DFT results

Cs2ScTlCl6 (space group Fm-3m), +1.6% biaxial strain in the (001) plane | MACE-MPA-0 (machine-learned potential) | ΔE vs. the undeformed cell: 2.518 meV per atom | avg. in-plane stress (+ = tension): 0.679 GPa
Au4N3Cl3 (space group C2, no. 5) | DFT (r2SCAN) | ΔEf: 0.76 eV per atom
α-lithium antimonide | HSE06@PBE | calculated band-gap energy: 0.99 eV; vs experiment: band gap 1.0 eV (α, Na3As type, thermal gap, approximate)
WSeTe, ultrathin sheet | DFT-PBEsol | calculated minimum vertical band gap: 1.494 eV
Ge5Si7 (space group Cm, no. 8), +0.5% (001) biaxial strain | GFN1-xTB (tight binding) (remark: doubtful: the gap is so narrow that the bands may be inverted) | conduction-band effective mass: 0.29 m0
Pt5SSe6Te3 (space group P3m1, no. 156), -0.5% (0001) biaxial strain | r2SCAN+D3(BJ) (remark: doubtful) | lattice constant c: 26.46 Å
In3Al2GaSe6, ultrathin sheet | DFT-PBEsol | a: 6.679 Å | average distance from each atom to its closest neighbor: 2.543 Å | geometric thickness (center to center of the outermost atoms): 5.122 Å | minimum distance from Ga to its nearest neighbors: 2.528 Å | d_max from Ga to its first coordination shell: 2.623 Å
defect chalcopyrite zinc indium selenide | PBE+D4 | atomic volume: 26.9 Å^3/atom; vs experiment: volume 26.60 Å³/atom (diffraction)
Cd2SeTe (space group P3m1, no. 156), +1.5% (0001) biaxial strain | DFT-PBEsol (remark: without LO-TO splitting) | top zone-centre optical mode: 174 1/cm
K3RbCr2O8 (space group P-3m1, no. 164) | DFT-PBE (remark: doubtful; without LO-TO splitting) | top zone-centre optical mode: 948 1/cm
CuAu-ordered Ga2PAs (space group P-4m2), +1% biaxial strain in the (001) plane | DFT-PBE | a: 4.017 Å | lattice constant c: 5.577 Å | density: 4.528 g/cm³ | average distance from each atom to its closest neighbor: 2.430 Å | minimum distance from P to its nearest neighbors: 2.416 Å | d_max from P to its first coordination shell: 2.416 Å
La2RuAlO6 (space group R-3, no. 148), -1.5% [0001] uniaxial strain | DFT-PBE | electronic DOS in a window of about ±0.2 eV centered on the Fermi energy: 0.467 states/eV per atom | electron spin polarization in an energy window around EF: -93.59 % | largest single-site spin moment (m_max): 0.737 μ_B | ΔE vs. the undeformed cell: 1.588 meV per atom | uniaxial stress (+ tensile, − compressive): -2.699 GPa
Hf3ZrN2 (space group Amm2), at 15 GPa | DFT (r2SCAN) | electronic DOS in a window of about ±0.2 eV centered on the Fermi energy: 0.384 states/eV per atom
HfTa2C3 (space group P-3m1, no. 164), -3.6% equibiaxial strain in (0001), other strain components zero | LDA (VWN) | electronic DOS in a window of about ±0.2 eV centered on the Fermi energy: 0.276 states/eV per atom
Mg3Cd4HgSe8 (space group Pm, no. 6), -1% (010) biaxial strain | DFT (LDA) | d_max from Se to its first coordination shell: 2.620 Å | strain along the (010) plane normal: 1.169 %
W2S3Se (space group Pmm2, no. 25), +2% [001] uniaxial strain | GFN1-xTB (tight binding) | atomic volume: 17.7 Å^3/atom